DFT results

At the r2SCAN+U level, MnSeO3 (C2/m) shows an average volume per atom of 15.2 Å³/atom. Measurements on MnSeO3 (P21/c) find a volume of 14.35 Å³/atom (293 K, diffraction).

According to r2SCAN+rVV10, Tl$_2$Te (Fm$\bar{3}$m, #225) has a net magnetization of 0.00 μB per atom.

According to r2SCAN meta-GGA, MnFeS2 (Pna21) has an average volume per atom of 20.2 Å³/atom.

At the DFT (PBE) level, Li$_9$Al (C2/m, #12) shows a density of 0.81 g/cc, an atomisation energy per atom of 1.83 eV atom⁻¹ and a DOS at E$_F$ of 0.37 per eV per atom.

At the PBE0 level, Ra$_2$LaOsO$_6$ (Fm$\bar{3}$m, #225) shows a theoretical smallest direct gap of 2.94 eV and a density of 9.02 g/cc.

According to r2SCAN meta-GGA, VMo (Cmmm, #65) has a modulus of rigidity of 75 GPa and a Young modulus of 203 GPa.

According to HSE06 hybrid DFT, baddeleyite-type NbON has a formation energy per atom of -1.84 eV atom⁻¹.

At the r2SCAN meta-GGA level, La3Al (Pnma) shows an average volume per atom of 31.8 Å³/atom.